DFT results

Q: What does HISS give for LaNiO6I (P312)?
A: The calculated Eg is 5.37 eV.

Q: What does HSE06+D3 give for elemental sulfur (Cmcm, No. 63) (at a pressure of 6 GPa)?
A: The mean atomic volume is 19.4 A^3/atom.
When S (Fddd) at ambient pressure is measured, the volume is 25.32 Å³/atom (diffraction).

Task: estimate the MACE-MPA-0 (machine-learned potential) result for Mg2O5Te (C2/c, No. 15).
Answer: lowest optical phonon frequency at Γ (imaginary shown as negative) 142.0 cm^-1

Q: What does MS-PBEl give for digallium pentatelluride (I4/m, No. 87) (+3% strain along [100], no Poisson relaxation) (remark: doubtful)?
A: The hole effective mass mh* harmonically averaged over directions is 0.419 m_0.

Task: estimate the PBEsol result for rhombohedral chromium sesquiselenide (biaxial ε∥ = -1%, (0001) plane).
Answer: strain along the (0001) plane normal 0.878 %

Task: estimate the HSE06 result for HfMnO9Sr3Ti (P3m1, No. 156).
Answer: magnetization M 0.20 μB per atom

Task: estimate the r2SCAN result for Ag2AlBiO4 (P2/m, No. 10).
Answer: mean atomic volume 14.2 A^3/atom

Task: estimate the revTPSS result for BeCaO2 (I-42d, No. 122) (+1.5% biaxial strain in (001), no Poisson relaxation).
Answer: lowest photon energy hν with α ≥ 10 μm⁻¹ 5.610 eV, reflectance R at λ = 589 nm 10.46 %, index of refraction n for 589 nm light 1.956, extinction coefficient at 589 nm 0.000, index of refraction n for 193 nm light 2.535 and extinction coefficient at 193 nm 0.726

Q: What does HSE06 give for Au2LuSn (Fm-3m, No. 225)?
A: The mean density of states in a window of roughly ±0.4 eV centred on EF is 0.294 states/eV per atom.

Task: estimate the r2SCAN result for Sc2AsSb (P4/mmm).
Answer: mean atomic volume 23.1 A^3/atom

Task: estimate the r2SCAN result for BeCu4S5 (R3m) (+1% biaxial strain in the (11-20) plane, other dimensions held).
Answer: mean density of states in a window of roughly ±0.2 eV centred on EF 0.652 states/eV per atom, strain energy per atom 1.895 meV per atom and half-trace of the in-plane stress tensor (compression negative) 2.038 GPa

Q: What does LDA give for C2N2Te2 (P212121, No. 19) (at a pressure of 4 GPa)?
A: The calculated minimum direct band gap is 1.853 eV.

Q: What does HSE06+D3(BJ) give for BrHILu (P3m1, No. 156)?
A: The calculated Eg is 4.05 eV.

Task: estimate the r2SCAN result for Lu3AlO6 (Cmc21) (+2.4% biaxial strain in the (100) plane).
Answer: mean atomic volume 12.8 A^3/atom

Q: What does SOGGA give for CoLa2O12Sr2W2 (R-3m, No. 166)?
A: The magnetization M is 0.16 μB per atom.

Q: What does evGW0@r²SCAN give for Al4As5Ga2P (P3m1, No. 156)?
A: The calculated minimum direct band gap is 2.199 eV and the optical transition energy (median) is 5.487 eV.